DFT results

## orthorhombic Pd13In3 in No. 38, zinc incorporated on the indium sublattice (next to 1 In and 11 Pd), site fraction 1/6
r²SCAN+D3(BJ) results
density of states N(E) averaged over approximately EF ± 0.4 eV: 0.786 states/eV per atom

## triclinic ordered Zn2MgIn0.5Ga0.5 in No. 2
HSE06 results
calculated Eg: 0.00 eV

## NbCo9Al2 in P4/mmm
HSE06 results
max. atomic spin moment ms: 2.014 Bohr magnetons

## orthorhombic Y3ScO6 in No. 36, aluminum incorporated on the scandium sublattice, site fraction 1/4
HSE06 results
remark: doubtful: two programs disagree under PBEsol
substitution energy: 1.31 eV

## AgInS2 in Pna21, (100) surface, 7.0 Å film
PBEsol results
calculated minimum direct band gap: 1.258 eV
measured: bulk AgInS2 (Pna21): band gap 1.98 eV (300 K, polarized electroreflectance)

## rhombohedral KYIn2I6 in No. 146, neutral yttrium on the indium site (site 1 of 2), 30-atom supercell, referenced to the pure elements
r²SCAN+D3(BJ) results
remark: doubtful: it includes the strain energy of another functional's geometry
defect formation enthalpy ΔHf: -0.31 eV

## tetragonal Rb3PtO4 in No. 139, neutral rubidium vacancy defect (8-fold site), periodic cell with 32 atoms
EV93 results
density of states N(E) averaged over approximately EF ± 0.4 eV: 0.991 states/eV per atom

## W3MoMn8 in P3m1
r2SCAN results
a: 4.676 Å
cell length c: 7.684 Å